Calculated properties

C12F8N4O2 (space group C2/m); r²SCAN+D3(BJ); density 2.121 g/cm^3; avg. NN distance r_NN 1.305 angstrom; a-axis lattice constant 10.17 angstrom; lattice constant b 5.761 angstrom; lattice parameter c 10.27 angstrom; interaxial angle β in the conventional cell 91.33 °
intermetallic Zr4NiCu (space group I422); rSCAN; electronic DOS in a window of about ±0.2 eV centered on the Fermi energy 1.006 states/eV per atom
hafnium niobium chromium nitride (HfNb2Cr2N5) (space group Imm2); DFT-PBEsol; total magnetic moment per atom 0.35 μB/atom
ordered ZnInAsSe0.5S0.5 (space group Pm), applied [100]–[010] shear of +1.12%; PBE0; calculated E_g (direct) 1.531 eV; median optical excitation energy 5.841 eV
ordered SrYO2I0.5Br0.5 (space group P4mm); hybrid DFT (HSE06); mean atomic volume 22.2 A^3/atom
M'-LuTaO4 (space group P2/c), -1% biaxial strain in the (100) plane; mBJ (remark: doubtful); hole conductivity effective mass (directional harmonic mean) 2.529 mₑ
ordered MnNi2Si0.5Ge0.5 (space group P4/mmm); PBEsol+SOC; electronic DOS in a window of about ±0.2 eV centered on the Fermi energy 0.740 states/eV per atom; max. atomic spin moment m_s 3.219 μB; magnitude of the largest atomic orbital magnetic moment 0.019 μB
strontium aluminate (space group P21), -1.5% (100) biaxial strain; RS-DDH; calculated E_g (direct) 7.640 eV; vs observed: unstrained SrAl2O4 (P21): optical gap 6.5 eV (onset of fundamental absorption in VUV spectra)
intermetallic NbW4Mo5 (space group P4/mmm), +1% [001] uniaxial strain; DFT-PBEsol (remark: doubtful); electronic DOS in a window of about ±0.2 eV centered on the Fermi energy 0.610 states/eV per atom
LiRuPb2O6 (space group R3); MS-B86bl; electronic DOS in a window of about ±0.2 eV centered on the Fermi energy 0.220 states/eV per atom; spin polarisation near the Fermi level -5.19 %; max. atomic spin moment m_s 1.248 μB
ZrNb2WC4 (space group R3m); DFT (r2SCAN); K_0 307 GPa
Ti4Si3Ge (space group P2/m), +4.5% uniaxial strain along [100]; DFT (r2SCAN); electronic DOS in a window of about ±0.2 eV centered on the Fermi energy 0.572 states/eV per atom; longitudinal stress in uniaxial tension (+) or compression (−) 4.286 GPa